TaCo2Al (Fm-3m): calculated and measured properties

### Lattice constant a
| source | value | notes |
|---|---|---|
| PBEsol | 5.888 Å | calculated |
| r2SCAN | 5.921 Å | calculated |
| experiment | 5.93 Å | - |
| experiment | 5.927 Å | L2_1 (Heusler) |
| experiment | 5.931 Å | powder, X-ray diffraction |

### Net moment
| source | value | notes |
|---|---|---|
| optPBE-vdW | 0.496 μB/atom | calculated |
| BLYP | 0.499 μB/atom | calculated |
| PBE | 0.5 μB/atom | calculated |
| HSE06 | 0.5 μB/atom | calculated |
| MVS | 0.5 μB/atom | calculated |
| r2SCAN | 0.5 μB/atom | calculated |
| PBEsol+SOC | 0.484 μB/atom | calculated |
| OFR2 | 0.5 μB/atom | calculated |
| HISS | 0.513 μB/atom | calculated |
| vdW-DF-cx | 0.423 μB/atom | calculated |
| LDA | 0.335 μB/atom | calculated |
| PBEsol | 0.49 μB/atom | calculated |
| SCAN | 0.5 μB/atom | calculated |
| WC | 0.487 μB/atom | calculated |
| experiment | 0.375 μB | saturation moment per atom |